DFT results

Nb5Fe9Be2Ga2 (P-6m2); r2SCAN; ΔHf -0.12 eV per atom
lithium vanadium chloride (LiVCl3) (P6_322); PBE+U; crystallographic density Dx 2.58 g/cc
MnSO3 (R-3); r²SCAN+U; average volume per atom 12.9 A^3/atom [expt.: volume = 12.82 Å³/atom (diffraction)]
barium iron oxide (Ba2FeO3) (Pnma); r²SCAN+U; ΔHf -2.41 eV per atom
SbBO3 (Pna2_1), compare: mixture; LDA against the same mixture; formation energy with respect to competing phases (LDA) 70 meV atom⁻¹
MnNaB2O5 (C2/c); r2SCAN; ΔHf -2.39 eV per atom
titanium vanadium fluoride (TiVF6) (Fm-3m); r²SCAN+U; crystallographic density Dx 2.95 g/cc; energy above the convex hull of competing phases -6 meV atom⁻¹
NpPt15Al4 intermetallic (P4/mmm); r2SCAN; magnetic-moment-induced volume change ΔV/V 0.52 %; magnetic deformation parameter (ΣM) 0.24 %
alpha-NaNH2 (Fddd); r2SCAN; average volume per atom 11.3 A^3/atom [expt.: volume = 11.79 Å³/atom (diffraction)]
thallium praseodymium mercury telluride (TlPrHg2Te4) (P3m1); r²SCAN+rVV10; ΔHf -0.69 eV per atom
nickel chromium oxide (NiCrO4) (Cmcm); r2SCAN; crystallographic density Dx 4.27 g/cc; energy above the convex hull of competing phases -91 meV atom⁻¹; cohesive energy per atom 4.90 eV per atom
Ca2LaCu6 (P6/mmm); r2SCAN; ΔHf -0.10 eV per atom
zinc nickel fluoride (ZnNiF6) (R-3); r²SCAN+U; crystallographic density Dx 4.47 g/cc; energy above the convex hull of competing phases -61 meV atom⁻¹
Hf5Nb3Te4 (P4mm); r²SCAN+D4; average volume per atom 23.8 A^3/atom
yttrium scandium germanide (YScGe) (P-62m); r2SCAN; ΔHf -0.85 eV per atom
ZrSe4 (Cmmm); HSE06+D3; calculated E_gap 0.00 eV
BaB2O4 (Aea2); HSE06; calculated direct gap Eg^dir 6.55 eV
rubidium neptunium oxide (Rb2NpO4) (I4/mmm); r2SCAN; maximum local moment m_max 0.94 μB; μ_0M_s 0.00 T; energy advantage of parallel spin alignment over the best alternative arrangement -13 meV per magnetic atom
cobalt oxide (CoO) (P6_3mc); r²SCAN+U; average volume per atom 11.9 A^3/atom [expt.: CoO (Fm-3m): volume = 9.68 Å³/atom (diffraction)]
layered CoLiO2; r2SCAN; crystallographic density Dx 5.12 g/cc; energy above the convex hull of competing phases -53 meV atom⁻¹; cohesive energy per atom 4.75 eV per atom [expt.: density = 5.1 g/cm³ (layered, theoretical density)]
Ir2ReGe5As2 (I4mm); r2SCAN; net spin moment 0.00 μB per atom
Fe5Te2O12 (P-1); r²SCAN+U; maximum local moment m_max 3.89 μB; μ_0M_s 0.11 T; energy advantage of parallel spin alignment over the best alternative arrangement -31 meV per magnetic atom
Pd3AuSn2Sb6 (R-3); r2SCAN; crystallographic density Dx 8.65 g/cc; energy above the convex hull of competing phases 45 meV atom⁻¹; cohesive energy per atom 3.37 eV per atom; electronic DOS g(EF) 0.53 per eV per atom
sodium plutonium oxide (Na4PuO5) (I4/m); r2SCAN; net spin moment 0.20 μB per atom
cesium thallium cerium iodide (Cs2TlCeI6) (Fm-3m); r²SCAN+U; crystallographic density Dx 4.20 g/cc; energy above the convex hull of competing phases 37 meV atom⁻¹
MnBr2 (C2/m), transition: Curie; r²SCAN+U fit to orders, Monte Carlo; Curie point from a fit to magnetic orderings 41 K
Na3VO4 (P63mc); r2SCAN; net spin moment 0.00 μB per atom
yttrium molybdenum oxide (Y2MoO6) (C2/m); r2SCAN; net spin moment 0.00 μB per atom
Nb4N3 (Pm-3m); PBE; average volume per atom 12.0 A^3/atom
NiCs2SbAs (Ama2); r2SCAN; average volume per atom 35.2 A^3/atom
MoIBr2 (Cmcm), element: Mo; PBEsol+U+V (U and V by linear response); largest magnetic moment on any atom calculated with PBEsol+U+V 2.24 μB
Au6IBr3 (Cmcm); HSE06; calculated direct gap Eg^dir 2.30 eV